Task: estimate the r2SCAN+D3(BJ) result for mercuric selenide (Pnma).
Answer: volume per atom 27.7 Å^3/atom
In experiments on HgSe (F-43m), the volume is 27.98 Å³/atom (diffraction).

Q: What does mBEEF give for HfV3Al2C2 (P3m1)?
A: The formation enthalpy is -0.56 eV atom⁻¹.

Q: What does r²SCAN give for Ba2PdCuP2 (Amm2)?
A: The unit-cell parameter a is 9.378 Å, the lattice parameter b is 4.201 Å, the lattice parameter c is 7.282 Å, the mass density is 5.864 g cm⁻³, the avg. NN distance r_NN is 2.738 Å and the mean interatomic distance between copper and its 3 nearest neighbouring atoms is 2.427 Å.

Q: What does BEEF-vdW give for Ti2N2O (C2/m)?
A: The volume per atom is 11.1 Å^3/atom.

Task: estimate the GAM result for Hf2Ru (P4/mmm).
Answer: volume per atom 18.9 Å^3/atom

Q: What does PBEsol give for CoPt8 (I4/mmm)?
A: The magnetization M is 0.44 μB/atom.

Task: estimate the r²SCAN result for ScYN2 (Pmm2) (remark: doubtful).
Answer: average electron effective mass 0.22 m0

Q: What does SG4 give for Bi2O2Te (I4/mmm)?
A: The lowest q = 0 optical phonon frequency ν_opt (minus sign if imaginary) is 61.13 1/cm.

Q: What does PBEsol+D3(BJ) give for Mg2CdZnSe4 (R3m)?
A: The volume per atom is 19.9 Å^3/atom.

Q: What does PBEsol give for K2PbF2Cl2 (I4/mmm)?
A: The bulk modulus B_0 is 26 GPa.

Task: estimate the PET-MAD-S 1.6 (machine-learned potential) result for Ga5NAs4 (I-4m2).
Answer: formation enthalpy -0.30 eV atom⁻¹

Task: estimate the LDA result for BeZnPb2P2As2 (P1).
Answer: electronic density of states near the Fermi level (within about 0.4 eV) 0.091 states/eV per atom

Q: What does SOGGA11 give for ordered TiS0.25Se1.75 (P3m1)?
A: The electronic density of states near the Fermi level (within about 0.4 eV) is 0.375 states/eV per atom.

Q: What does HSE06 give for ordered Mg0.6Hg0.4Te (R3m) (under 1 GPa pressure) (remark: without LO-TO splitting)?
A: The ω_max(Γ) is 280 1/cm.

Q: What does r²SCAN give for LaYH4 (P4/mmm) (superlattice with a 1 + 1 repeat)?
A: The basal-plane ρ_e-ph at room temperature is 24.79 μΩ·cm, the phonon-limited resistivity along the c axis at room temperature is 24.42 μΩ·cm, the λ is 0.358 and the electron mean free path at room temperature is 8.705 nm.

Task: estimate the PBEsol result for Sn3As2Se5S (P1).
Answer: mass density 5.252 g cm⁻³, avg. NN distance r_NN 2.539 Å, unit-cell parameter a 6.646 Å, lattice parameter b 7.091 Å, lattice parameter c 7.126 Å and mean S NN distance 2.276 Å